{"compound": "Cd2AsCl", "space_group": "R3m, no. 160", "method": "r²SCAN+D3(BJ)", "volume [Å³ per atom]": 28.7}
{"compound": "SnPtS4", "space_group": "P2/m", "system": "-2.25% biaxial strain in the (001) plane", "method": "LDA", "energy relative to the unstrained structure [meV per atom]": 7.674, "average in-plane stress (σxx + σyy)/2 (tensile > 0) [GPa]": -2.939}
{"compound": "RuPdAl2", "space_group": "P4/mmm", "method": "GGA-PBEsol", "N(EF) [states/eV per atom]": 0.201, "average electron speed at the Fermi level [10⁵ m/s]": 7.701}
{"compound": "ordered InSe0.75S0.25", "space_group": "P3m1, no. 156", "system": "(0001) biaxial strain, ε = +1%", "method": "PBE+D3(BJ)", "calculated band gap Eg [eV]": 0.28}
{"compound": "calcite-type GaBO3", "space_group": "R-3c, no. 167", "system": "(0001) biaxial strain, ε = -2.4%", "method": "PET-MAD-S 1.6 (machine-learned potential)", "energy relative to the unstrained structure [meV per atom]": 16.84, "average in-plane stress (σxx + σyy)/2 (tensile > 0) [GPa]": -13.53}
{"compound": "Fe3Co3Si2", "space_group": "R3m", "system": "-4.5% biaxial strain in the (0001) plane", "method": "GGA-PBEsol", "net magnetization [μ_B/atom]": 1.27, "measured": "unstrained Fe1.5Co1.5Si (alloy, Fm-3m): saturation moment per atom 1.405 μB (1.8 K, SQUID magnetometry)"}
{"compound": "VFeBi intermetallic", "space_group": "F-43m, no. 216", "method": "AM05", "E_form [eV per atom]": 0.19}
{"compound": "rhombohedral Sb", "space_group": "R-3m, no. 166", "system": "ε_[11-20] = +0.5%, uniaxial", "method": "GGA-PBEsol", "average Poisson strain [%]": -0.181}
{"compound": "Al5GaN3P3", "space_group": "Cm, no. 8", "system": "(001) biaxial strain, ε = -0.5%", "method": "PBE0@PBE", "calculated minimum vertical band gap [eV]": 1.695}
{"compound": "GeBi3SbTe7", "space_group": "P3m1, no. 156", "method": "rVV10", "harmonic mean of the directional hole effective masses [mₑ]": 0.087, "Voigt–Reuss–Hill shear modulus [GPa]": 21.97, "modulus of elasticity (Hill average) [GPa]": 54.78, "C11 [GPa]": 71.95, "C12 [GPa]": 18.15}
{"compound": "MoTeO6", "space_group": "Pmn21", "system": "-1% biaxial strain in the (010) plane", "method": "rev-vdW-DF2", "maximum first-shell bond length around oxygen [Å]": 1.991, "lattice strain perpendicular to the (010) planes [%]": 1.244}
{"compound": "ordered InP0.125As0.875", "space_group": "I-42m, no. 121", "method": "MACE-MPA-0+D3(BJ) (machine-learned potential)", "remark": "without LO-TO splitting", "maximum zone-center phonon frequency (no LO-TO splitting) [cm⁻¹]": 315}
{"compound": "TaNbCSi", "space_group": "R3m, no. 160", "system": "P = 10 GPa", "method": "PET-OMat-S (machine-learned potential)", "volume [Å³ per atom]": 13.6}
{"compound": "Mn2AsCl", "space_group": "P-6m2, no. 187", "method": "PBE+rVV10L", "calculated band gap Eg [eV]": 0.60}
{"compound": "calcium ruthenium hafnium oxide (CaRu2HfO6)", "space_group": "R32, no. 155", "method": "SevenNet-l3i5 (machine-learned potential)", "frequency of the lowest Γ-point optical mode (negative values denote imaginary frequencies) [cm⁻¹]": -228.5}
{"compound": "Se", "space_group": "P3121, no. 152", "system": "(0001) biaxial strain, ε = -1.6%", "method": "PBE+D3(BJ)", "unit-cell edge length a [Å]": 3.997, "lattice parameter c [Å]": 5.180, "ρ [g/cm3]": 5.490, "average nearest-neighbour interatomic distance [Å]": 2.453, "d_min(Se–first shell) [Å]": 2.453, "maximum first-shell bond length around selenium [Å]": 2.453, "measured": "unstrained Se (gray, P3121): a = 4.36, c = 4.95 Å (298 K); unstrained Se (hexagonal (metallic), P3121): density 4.79 g/cm³"}